Compound & Space group & Case & Theory & Remark & Magnetic moment per atom [μ_B/atom] & lab value \\
\hline
CuSr2F6 & Cmce, No. 64 & - & HSE & - & 0.1 & - \\
UAsS & P4/nmm, No. 129 & - & r²SCAN & - & 0.9 & saturation moment per atom 0.39 μB (4.2 K, spontaneous moment from easy-axis magnetisation) \\
Rh2O3(II)-type Fe2O3 & Pbcn & - & GGA-PBEsol & - & 0.4 & Fe2O3 (γ (maghemite)): saturation moment per atom 0.478 μB \\
Ag3Co4 & R-3m, No. 166 & - & GGA-PBEsol & - & 1.0 & - \\
PtCoFe9Mn & I4/mmm, No. 139 & ordered, space group I4/mmm, 100% unlike pairs & r²SCAN & - & 2.5 & - \\
fct PtFe & - & - & GGA-PBEsol & - & 1.6 & net moment 1.7 μB/atom \\
Ni5FeAs & P4/mmm, No. 123 & under 7.5 GPa & GGA-PBEsol & - & 0.7 & - \\
VHfS2Se2 & P-3m1, No. 164 & - & r2SCAN+rVV10 & - & 0.2 & - \\
Ti5Te6Se2 & C2/m, No. 12 & fixed Hf5Te6Se2 cell & GGA-PBEsol & - & 0.1 & - \\
MnB4 & Pnnm, No. 58 & uniaxially strained by -1.5% along [001] & GGA-PBEsol & - & 0.1 & - \\
NbCoSr3O7 & Aea2, No. 41 & - & r²SCAN & - & 0.0 & - \\
ZnPd2Co & P4mm, No. 99 & (001) in-plane biaxial strain of +1.5% & GGA-PBEsol & - & 0.4 & - \\
CoMo2Ti & Imm2, No. 44 & up-up-down-down spin configuration & r²SCAN & - & 0.0 & - \\
Hf2VSSe5 & Cm, No. 8 & - & r2SCAN+D3(BJ) & - & 0.1 & - \\
CrRaS2 & P4/nmm, No. 129 & (001) in-plane biaxial strain of +1.5% & r²SCAN & - & 1.0 & - \\
ErLa2O4Cl & P4/mmm & - & HSE12s & not the ground state & 0.4 & - \\
LaCoGe & P4/nmm & -0.75% biaxial strain in the (001) plane & r²SCAN & doubtful: it relaxed to a cell whose proportions differ from the given one's by over 8% & 0.4 & - \\
Fe3Mo & P63/mmc, No. 194 & - & vdW-DF-cx & - & 0.2 & - \\
Mn2Li14O9 & P-3, No. 147 & (0001) in-plane biaxial strain of +2% & PBEsol+U & - & 0.4 & - \\
FeCo3Pd & P-1 & +1% uniaxial strain along [010] & GGA-PBEsol & - & 1.6 & - \\
CuFe3 & P4/mmm, No. 123 & fixed Fe3Ir cell & r²SCAN & - & 2.1 & - \\
Mn6Cd4TeS3Se6 & Pm, No. 6 & FM & HLE17 & - & 1.5 & - \\
CoNi2Al & P4/mmm & on the lattice of CoNi2Ga & HSE & - & 0.6 & - \\
Fe & Fm-3m, No. 225 & shear strain of +2.4% between the [001] and [110] directions & rVV10 & - & 0.9 & unstrained Fe (cubic): saturation moment per atom 2.22 μB (low temperature) \\